Q: What does PBE+D4 give for orthorhombic Al2GaInP3As (space group #25)?
A: The average volume per atom is 22 Å^3/atom.

Q: What does Tersoff (force field) give for diamond-cubic Ge (space group Fd-3m)?
A: The average volume per atom is 23 Å^3/atom.
Experimentally, it has a volume of 22.63 Å³/atom (diffraction).

Task: estimate the vdW-DF2 result for orthorhombic BiLi9Sb2 (space group #71).
Answer: average volume per atom 19 Å^3/atom

Q: What does GGA-PBE give for monoclinic Sb2AsPF (space group #12)?
A: The average volume per atom is 24 Å^3/atom.